Computed values

[optPBE-vdW] K2Mg2SbBi (P4mm, No. 99): average volume per atom = 33.2 A^3/atom
[rVV10] kawazulite (Bi2Te2Se), +3% uniaxial strain along [1-100], other dimensions held: ΔE vs. the undeformed cell = 6.511 meV/atom, applied uniaxial stress (σ > 0 for tension) = 1.986 GPa
[PBEsol] zircon lutetium vanadate, +2% uniaxial strain along [110], other dimensions held: wavenumber of the lowest-lying optical phonon at the Brillouin zone centre (negative if imaginary) = 102.0 cm-1, average electronic part of the relative permittivity = 4.441, polarization-averaged long-wavelength refractive index = 2.107
[r²SCAN] ThNF (R-3m): length of lattice vector a = 4.008 Å, cell length c = 20.32 Å, mass density = 9.341 g/cm^3, ⟨d_NN⟩ = 2.449 Å, average distance between F and its 10 nearest neighbours = 2.736 Å; vs experimental value: a = 4.009, c = 20.239 Å
[MACE-MPA-0 (machine-learned potential)] LaYInGe (Amm2): average volume per atom = 27.9 A^3/atom
[HSE06@PBE] RbNaS (rubidium sodium sulfide) (P4/nmm, No. 129), +1% uniaxial strain along [001], other dimensions held: calculated smallest direct gap = 3.478 eV
[r²SCAN] In2Ga2PAs3 (P3m1), at 2 GPa (remark: without LO-TO splitting): highest-frequency Γ mode without LO–TO splitting = 340 cm-1
[rev-vdW-DF2] GeSnS3Te (P3m1, No. 156), -1.5% biaxial strain in the (0001) plane: calculated band gap = 0.00 eV
[LDA] intermetallic NbAgCo4 (F-43m, No. 216): near-Fermi-level density of states (DOS, window half-width ≈ 0.4 eV) = 1.457 states/eV per atom, spin polarisation in the vicinity of the Fermi level = -22.71 %, largest local spin magnetic moment μ_spin = 0.329 μ_B
[SCAN] intermetallic NbIr3 (Pm-3m, No. 221), +0.75% biaxial strain in the (001) plane: near-Fermi-level density of states (DOS, window half-width ≈ 0.2 eV) = 0.336 states/eV per atom, average Fermi velocity = 6.529 10⁵ m/s, ΔE vs. the undeformed cell = 3.466 meV/atom, ⟨σ_∥⟩ (tension positive) = 4.856 GPa
[r2SCAN+SOC] stannite-type copper zinc tin sulphide: ΔE relative to I-4 = 2.73 meV/atom
[OFR2] InGa2Zn (P4/mmm) (remark: doubtful): average Fermi velocity = 12.33 10⁵ m/s
[LDA] BaCoIrAs2 (barium cobalt iridium arsenide) (F222, No. 22) (remark: doubtful: it includes the strain energy of another functional's geometry): formation energy referenced to the I4/mmm phases of BaIr2As2 and BaCo2As2 = 16.86 meV/atom
[r²SCAN] LuAgOS (Cmme, No. 67) (remark: without LO-TO splitting): highest-frequency Γ mode without LO–TO splitting = 547 cm-1
[r²SCAN] intermetallic W3Rh5 (Amm2, No. 38), at 4.5 GPa: average volume per atom = 14.1 A^3/atom
[HSE06] SbAl3P4 (P3m1): wavenumber of the lowest-lying optical phonon at the Brillouin zone centre (negative if imaginary) = -37.79 cm-1
[r²SCAN] CsPbO6I (P312, No. 149) (remark: without LO-TO splitting): highest-frequency Γ mode without LO–TO splitting = 670 cm-1
[HSE06] intermetallic AgCu (P63/mmc, No. 194): average volume per atom = 17.2 A^3/atom
[HSE12] RbNa4CuO2Se (P4/mmm, No. 123): elastic tensor component C13 = 15.56 GPa, elastic tensor component C33 = 88.56 GPa, elastic tensor component C44 = 8.28 GPa, Poisson's ratio (Voigt–Reuss–Hill average) = 0.296, speed of sound (longitudinal, polycrystalline) = 4.348 km/s, transverse wave speed c_T in a polycrystalline solid = 2.339 km/s
[PBEsol] GaAl4P2As3 (I-4m2, No. 119): total (electronic + ionic) dielectric constant = 11.6
[DD-r2SCANH] SrZrSO6 (P312, No. 149), +2.4% shear strain between [11-20] and [0001]: calculated band gap = 5.41 eV
[AM05] SnGe7C4 (P3m1), +1% uniaxial strain along [11-20], other dimensions held: calculated band gap = 0.00 eV
[PBEsol] Sr2BiTaO6 (strontium bismuth tantalum oxide) (C2/m, No. 12): formation enthalpy = -2.61 eV atom⁻¹
[PET-MAD-S 1.6 (machine-learned potential)] Ti2NbC2Si (P-6m2, No. 187): formation enthalpy = -0.87 eV atom⁻¹
[HSE06] intermetallic Pt2CoNi (C2/m, No. 12): near-Fermi-level density of states (DOS, window half-width ≈ 0.2 eV) = 0.288 states/eV per atom, spin polarisation in the vicinity of the Fermi level = -9.65 %, largest local spin magnetic moment μ_spin = 2.241 μ_B
[PBEsol] ZrVInC (P-3m1): elastic tensor component C33 = 228.1 GPa, elastic tensor component C44 = 90.95 GPa, Poisson's ratio (Voigt–Reuss–Hill average) = 0.233, speed of sound (longitudinal, polycrystalline) = 5.909 km/s, transverse wave speed c_T in a polycrystalline solid = 3.486 km/s, Debye temperature from elastic constants = 461.2 K
[HSE12] Mg2Zn2SnPbO8 (C2/m, No. 12): electron effective mass = 0.29 m_0
[r²SCAN] Ba3MgO (barium magnesium oxide) (Pm-3m, No. 221), +2% biaxial strain in the (001) plane: average volume per atom = 35.5 A^3/atom
[r²SCAN] Al6As5Sb (C222, No. 21): average volume per atom = 23.9 A^3/atom
[PBE0] RbLi2AsBr6 (R-3, No. 148): calculated band gap = 4.62 eV
[r2SCAN+D3(BJ)-ATM] intermetallic Nb2Ta3V (R-3m, No. 166): average volume per atom = 17.7 A^3/atom
[PBEsol] Na2SrAsF (P4/mmm, No. 123) (remark: without LO-TO splitting): highest-frequency Γ mode without LO–TO splitting = 299 cm-1